Crystal & Symmetry & System & Functional & Remark & Result & expt. \\
\hline
FeIn$_2$Se$_4$(101) slab & I$\bar{4}$2m, no. 121 & 10.3 Å film & DFT-LDA & - & work function 4.9 eV & - \\
CaRhAl$_{11}$ & P$\bar{1}$, no. 2 & - & r2SCAN-L & - & density of states within about 0.4 eV of the Fermi level 0.369 states/eV per atom & - \\
Sr$_2$InRh$_3$Sn$_4$ & P$\bar{4}$m2, no. 115 & neutral In on the Sn site (In$_{Sn}$) (site 2 of 3), 30-atom cell, from the pure elements & SevenNet-l3i5 (machine-learned potential) & - & formation energy 0.4 eV & - \\
Pd5Te & C2/m & (010) surface, 4.0 Å film & HSE06 hybrid DFT & - & theoretical band gap 0.0 eV & bulk Pd5Te (phase not stated): band gap 0 eV (a metal, no gap) \\
SrCa$_5$Ag$_6$ & P2/m, no. 10 & - & r2SCAN meta-GGA & - & lattice constant a 5.286 Å; lattice constant b 7.385 Å; lattice constant c 8.345 Å & - \\
UCuPO & P4/nmm, no. 129 & Ni-for-Cu substitution (Ni$_{Cu}$), 1 in 8 & HSE06 hybrid DFT & - & net spin moment of the cell 15.98 μB; largest spin moment on one atom 1.683 μB & - \\
Sc$_2$InSe & P6$_3$/mmc, no. 194 & - & HSE06 hybrid DFT & - & theoretical band gap 0.0 eV & - \\
GeS & P3m1 & sheet, 1 layer & HSEsol & doubtful & ionization potential 7.1 eV & GeS (orthorhombic (GeS-type, Pnma)): ionisation energy 5.7 eV (photoemission) \\
Ti2Pt3Zn2 & R-3m & (0001) surface, 13.2 Å film & DFT-LDA & - & density of states within about 0.2 eV of the Fermi level 0.504 states/eV per atom & - \\
ordered Zr$_{0.625}$Ti$_{0.375}$N & P2/m, no. 10 & neutral Ti vacancy (V$_{Ti}$) (site 1 of 3), 32-atom cell & GGA-PBEsol & - & density of states within about 0.4 eV of the Fermi level 0.312 states/eV per atom & - \\
Na$_2$MgIrO$_4$ & P2/m, no. 10 & N-for-O substitution (N$_{O}$) (6-fold site), 1 in 16 & r2SCAN meta-GGA & - & lattice constant a 5.248 Å; lattice constant b 3.138 Å; lattice constant c 5.554 Å; mean distance from the doped site to its 6 nearest neighbours 2.255 Å; change in volume per atom 0.740 % & - \\
MgZn$_2$O$_3$(110) slab & C222$_1$, no. 20 & 8.6 Å film & GGA-PBEsol & - & surface energy 1.8 J/m2 & - \\
CoPd3 & R-3m & (11-20) surface, 4.0 Å film & GGA-PBEsol & - & density of states within about 0.2 eV of the Fermi level 1.518 states/eV per atom; spin polarisation near the Fermi level -64.41 %; largest spin moment on one atom 2.121 μB & - \\
In$_2$Al$_3$PSb$_4$ & Imm2, no. 44 & As-for-Sb substitution (As$_{Sb}$) (site 2 of 4), 1 in 20 & HSE06 hybrid DFT & - & theoretical widest gap near the Fermi level 0.940 eV; theoretical gap between filled and empty levels 0.940 eV & - \\
Al$_2$GeO$_5$ & Cmcm, no. 63 & - & HSE06 hybrid DFT & - & volume 10 Å³/atom & - \\
Fe5BrO8 & Pmm2 & far pair & rMS-RPBEl & - & largest spin moment on one atom 3.976 μB & - \\
YNi$_3$Cu$_2$ & P6/mmm, no. 191 & Au-for-Cu substitution (Au$_{Cu}$), 1 in 12 & r2SCAN meta-GGA & - & lattice constant a 4.926 Å; lattice constant c 3.954 Å; mean distance from the doped site to its 6 nearest neighbours 2.516 Å; change in volume per atom 1.510 % & - \\
Zr$_3$Pd$_2$In & P4/mmm, no. 123 & neutral Pd on the In site (Pd$_{In}$), 24-atom cell & HSE06 hybrid DFT & - & density of states within about 0.4 eV of the Fermi level 0.818 states/eV per atom & - \\
BaRuZnP(100) slab & P4/nmm, no. 129 & 5.9 Å film & optB88-vdW & - & work function 3.4 eV & - \\
Ba$_3$MgLa$_3$Se$_8$ & R$\bar{3}$m, no. 166 & neutral Se vacancy (V$_{Se}$) (6-fold site), 30-atom cell & r2SCAN meta-GGA & - & mean outward shift of the defect site's first shell of neighbours -0.028 Å; largest shift of a host atom 0.051 Å & - \\
Ag$_2$SbBS$_4$ & Pmn2$_1$, no. 31 & neutral B on the S site (B$_{S}$) (site 1 of 3), 32-atom cell & r2SCAN meta-GGA & - & theoretical widest gap near the Fermi level 0.425 eV; theoretical gap between filled and empty levels 0.275 eV & - \\
Mg4IrPtSi2 & P-6m2 & (11-20) surface, 6.3 Å film & DFT-LDA & doubtful: it includes the strain energy of another functional's geometry & surface energy 1.5 J/m2 & - \\
Ti$_4$FePd$_3$ & P4/mmm, no. 123 & - & GGA-PBEsol & - & elastic constant C33 275.3 GPa; elastic constant C44 56.76 GPa; Poisson's ratio (Hill average) 0.358; longitudinal speed of sound in a polycrystal 5.595 km/s; transverse speed of sound in a polycrystal 2.631 km/s; elastic Debye temperature 362.5 K & - \\
Ni$_2$B & I4/mcm, no. 140 & - & GGA-PBEsol & - & density of states within about 0.4 eV of the Fermi level 0.657 states/eV per atom & - \\
orthorhombic Pd$_2$Sn & - & Mg-for-Sn substitution (Mg$_{Sn}$), 1 in 8 & r2SCAN meta-GGA & - & substitution energy -0.5 eV & - \\
ScZnVO4 & Imma & F substituting for O (next to 2 Sc, 1 V and 1 Zn), 1 in 16 & HSEsol & - & density of states within about 0.4 eV of the Fermi level 0.058 states/eV per atom; spin polarisation near the Fermi level 100 %; net spin moment of the cell 9 μB; largest spin moment on one atom 1.845 μB & - \\
Pt$_3$Ag$_2$(110) slab & I4/mmm, no. 139 & 7.8 Å film & r2SCAN meta-GGA & - & density of states within about 0.2 eV of the Fermi level 0.789 states/eV per atom & - \\
La$_6$In$_2$Au$_{10}$Ag$_3$Ga$_9$ & C2, no. 5 & close pair & HSE06 hybrid DFT & doubtful: it includes the strain energy of another functional's geometry & interaction energy of the pair (negative for attraction) 0.159 eV & - \\
Ti4C2PSe & P-6m2 & - & GGA-PBEsol & - & formation energy -1.1 eV/atom & - \\
TaAl & P63/mmc & (10-10) surface, 12.6 Å film & r2SCAN+SOC & - & density of states within about 0.2 eV of the Fermi level 0.530 states/eV per atom & - \\
Fe3Co2Ni & P3m1 & - & HISS & not the ground state & theoretical band gap 0.0 eV & - \\
PbZrO$_3$ & R3c, no. 161 & - & r2SCAN meta-GGA & doubtful: two programs disagree under PBEsol & elastic constant C11 206.4 GPa; elastic constant C12 78.18 GPa; elastic constant C33 140.8 GPa; Poisson's ratio (Hill average) 0.252; longitudinal speed of sound in a polycrystal 4.600 km/s & - \\